Simulation summary

Within r2SCAN, Sc6Ni8Ir8Si7 (Fm-3m) is found to have an incompressibility of 204 GPa.

Within r²SCAN+U, Cu15Fe3Sc16AlTiO38N (Cm) is found to have an E_f of -2.61 eV atom⁻¹.

Experiment gives GaTe (C2/m) a volume of 29.94 Å³/atom (diffraction). Within r²SCAN+rVV10, hexagonal GaTe (P63/mmc) is found to have a mean atomic volume of 30.4 Å³ per atom.

In experiments on Co2MnSi (Fm-3m), the volume is 11.09 Å³/atom (diffraction). Co2MnSi (Cmcm) was studied in r2SCAN, where its mean atomic volume equals 10.9 Å³ per atom.

CuAlMo2N4 (R-3m) was studied in r2SCAN, where its calculated density equals 7.02 g/cm³ and its E_coh per atom equals 5.40 eV atom⁻¹.

MgSb2S4 (Pbam) was studied in a photovoltaic cell's simulation (drift-diffusion, with HSE06's gap and AMSET on r²SCAN's bands), where its optical-to-electrical conversion efficiency under 520 nm laser irradiation equals 2.4 %, its PV cell fill factor under monochromatic laser light at 520 nm equals 57 %, its short-circuit responsivity under a 520 nm laser equals 36 mA/W and its open-circuit photovoltage under laser excitation at 520 nm equals 1.20 V.

Al2Si (Pmma) was studied in r2SCAN, where its net magnetization equals 0.00 μB/atom.

Ti2V3P5 (Cmcm) was studied in r²SCAN+rVV10, where its calculated density equals 4.56 g/cm³, its formation energy ΔE_cp relative to the most competing phases equals 29 meV/atom, its E_coh per atom equals 5.30 eV atom⁻¹ and its density of states at the Fermi level equals 0.51 per eV per atom.

Within r2SCAN, Ti2CrSn4 (P21/m) (without spin polarization) is found to have an E_f of -0.02 eV atom⁻¹.

Within r²SCAN+U, Fe3TiO6 (Pna21) is found to have a net magnetization of 0.00 μB/atom.

Within r²SCAN+rVV10, Cu(SCN)2(100) (P-1) is found to have a surface energy γ of 0.17 J/m².

Within r²SCAN+rVV10, Sr2PtGe (Amm2) is found to have an E_f of -0.79 eV atom⁻¹.